{"formula": "Al5Ge", "sg": "Cmmm, no. 65", "case": "neutral point defect V_Ge, 36-site supercell, μ_Ge at the Ge-rich limit", "xc": "DFT (LDA)", "remark": "doubtful: it includes the strain energy of another functional's geometry", "defect formation energy [eV]": 0.3}
{"formula": "MoTe2", "sg": "P-6m2", "case": "sheet, 4 layers", "xc": "EV93", "computed band gap [eV]": 1.1, "measured": "MoTe2 (P63/mmc): optical gap = 1.1 eV (nanostructure, 1 layer, absorption spectrum)"}
{"formula": "B2CV6", "sg": "R-3", "xc": "DFT-PBEsol", "density of states within about 0.4 eV of the Fermi level [states/eV per atom]": 0.772}
{"formula": "Ca4AsBiO", "sg": "I4mm, no. 107", "xc": "DFT-r2SCAN", "lattice constant a [Å]": 4.611, "lattice constant c [Å]": 16.36}